Computed values

Formula & Space group & System & Theory & Remark & Maximum atom-resolved spin moment [μ_B] & expt. \\
\hline
F7GaNa2Ni & Imma & - & r2SCAN+rVV10 & not the ground state & 1.758 & - \\
Co2GaGe & Fm-3m & (110) slab, 4.0 Å film & HSE & doubtful: the cells may be in different spin or electronic states, so their differences needn't come from the stated change & 1.804 & - \\
Fe3O14SbSi2Sr3 & P321 & - & r²SCAN & not the ground state & 3.897 & ordered moment 4.31 μB (for Fe, 1.8 K, neutron powder diffraction) \\
CsTe2Ti & C2/c & (001) slab, 11.8 Å film & BEEF-vdW & - & 0.952 & - \\
ClCrS & Pmmn & 2D slab, 2 layers & r²SCAN & - & 3.044 & - \\
VTaO4 & I41md & - & r²SCAN & - & 1.621 & - \\
AlGd3MgS7 & P63 & - & GGA-PBEsol & - & 6.925 & - \\
CrF6Na & Fm-3m & Sr substituting for Na, 1 in 4 & r²SCAN & - & 1.228 & - \\
BaSr2CrF8 & P-1 & (110) surface, 10.6 Å film & GGA-PBEsol & - & 3.168 & - \\
CrIn2O8Sb & Cmmm & - & DFT-LDA & - & 1.233 & - \\
CrF7Na2Ni & Imma & - & optPBE-vdW & not the ground state & 2.830 & - \\
Co2MoSi3Ti3 & Amm2 & Mn substituting for Ti (site 2 of 2), 1 in 12 & HSE12s & - & 4.086 & - \\